{"formula": "Mo2S3Se", "sg": "P-3m1", "case": "neutral Mo vacancy (next to 3 S and 3 Se), 36-atom cell", "xc": "PBE+D3(BJ)", "average nearest-neighbor outward relaxation at the defect site [Å]": -0.011, "largest displacement of a host atom [Å]": 0.173}
{"formula": "(010)-oriented AlGaN₃Sc surface", "sg": "#44", "case": "d_slab = 6.5 Å", "xc": "GGA-PBEsol", "surface formation energy [J m⁻²]": 1.1}
{"formula": "(110)-oriented GeSiW surface", "sg": "#123", "case": "d_slab = 9.2 Å", "xc": "GGA-PBE", "electron work function [eV]": 4.4}
{"formula": "alpha-Si3N4", "sg": "P31c", "case": "B substituting for Si (site 2 of 2), 1 in 12", "xc": "GGA-PBEsol", "calculated largest energy gap near the Fermi level [eV]": 4.469, "calculated ε(lowest unoccupied) − ε(highest occupied) [eV]": 0.000, "observed": "undoped Si3N4 (P31c): optical gap = 5.6 eV (powder, diffuse reflectance edge)"}
{"formula": "Ni₂Sb₂SrTi", "sg": "#160", "case": "neutral nickel-on-antimony antisite defect (4-fold site), supercell of 24 atoms", "xc": "GGA-PBEsol", "average nearest-neighbor outward relaxation at the defect site [Å]": -0.152, "largest displacement of a host atom [Å]": 0.173}
{"formula": "(110)-oriented In₂NP surface", "sg": "#26", "case": "d_slab = 10.0 Å", "xc": "GGA-PBEsol", "mean NN distance [Å]": 2.209, "separation of the film's two opposite outermost atomic planes [Å]": 8.686, "smallest interatomic separation [Å]": 2.032}
{"formula": "GaInSe₂", "sg": "#160", "case": "two-dimensional crystal, 2-layer", "xc": "DFT-LDA", "remark": "doubtful", "ionisation energy [eV]": 6.0}
{"formula": "Fe₄NbZr", "sg": "#216", "case": "neutral zirconium-on-iron antisite defect, vs. pure elements, 24 atoms/cell", "xc": "PET-OMat-S (machine-learned potential)", "defect formation energy [eV]": 1.5}